Computed values

When unstrained ZrO2 (monoclinic, P21/c) is measured, the band gap is 5.83 eV (direct). According to HSE06@PBE, monoclinic ZrO2 in P21/c (+2% uniaxial strain along [010], other dimensions held) has a calculated band gap of 5.5 eV. According to DFT-PBEsol, RhCo2 in P-3m1, trigonal (+2% biaxial strain in the (0001) plane) has a (0001) out-of-plane strain of -1.318 %. At the DFT (r2SCAN) level, ordered Ge0.125Si0.875 in Pm, monoclinic (on the lattice of SnSi7) shows a calculated E_g (direct) of 0.717 eV. At the MACE-MPA-0 (machine-learned potential) level, Ta3CN2 in Imm2, orthorhombic (+3% biaxial strain in the (001) plane, other dimensions held) shows an E_strain of 35.95 meV atom⁻¹ and a mean in-plane normal stress in the tension-positive convention of 15.51 GPa. In the lab, unstrained CdF2 (Fm-3m) shows a shear modulus of 33 GPa, a C11 of 182.7 GPa and a C44 of 21.75 GPa. In the lab, unstrained CdF2 (fluorite, Fm-3m) shows a C12 of 66.2 GPa (single crystal, 295 K). According to DFT-PBEsol, fluorite CdF2 in Fm-3m, cubic (on the lattice of CaF2) has a Hill-averaged shear modulus G_H of 28.09 GPa, a Young's modulus (Voigt–Reuss–Hill average) of 76.83 GPa, a C11 of 170.2 GPa, a C12 of 59.93 GPa and a C44 of 17.25 GPa. According to DFT-PBE, Rh2CoNiAl4 in P4/mmm, tetragonal has a near-Fermi-level density of states (DOS, window half-width ≈ 0.2 eV) of 0.495 states/eV per atom, a spin polarisation of the electronic states near the Fermi level of 21.56 % and a highest spin moment of any atom of 0.368 μ_B. At the DFT (LDA) level, AuSbTe2 in R3m (-1% biaxial strain in the (0001) plane) shows a near-Fermi-level density of states (DOS, window half-width ≈ 0.2 eV) of 0.556 states/eV per atom and a Fermi velocity averaged over the Fermi surface of 8.733 10⁵ m/s. According to DFT-PBEsol, TiHfSi in P63/mmc (+1.2% biaxial strain in the (0001) plane) (remark: without LO-TO splitting) has a top zone-centre optical mode of 330 cm⁻¹.